BiBr3 (C2/m): calculated and measured properties

Volume: calculated: rev-vdW-DF2 35.56 Å³/atom; r2SCAN+D3(BJ) 35.69 Å³/atom; r2SCAN+rVV10 35.27 Å³/atom; r2SCAN+D4 36.22 Å³/atom; PBE+D3(BJ) 35.59 Å³/atom; PET-OMat-S+D3(BJ) (machine-learned potential) 35.4 Å³/atom; vdW-DF-cx 35.95 Å³/atom; HSE06+D3 34.17 Å³/atom; vdW-DF2 39.01 Å³/atom; rVV10 35.58 Å³/atom; SevenNet-0+D3(BJ) (machine-learned potential) 34.69 Å³/atom; DFT-LDA 31.11 Å³/atom; PET-MAD-S 1.6+D3(BJ) (machine-learned potential) 35.22 Å³/atom; optB86b-vdW 35.41 Å³/atom | lab: 36.37 Å³/atom (diffraction)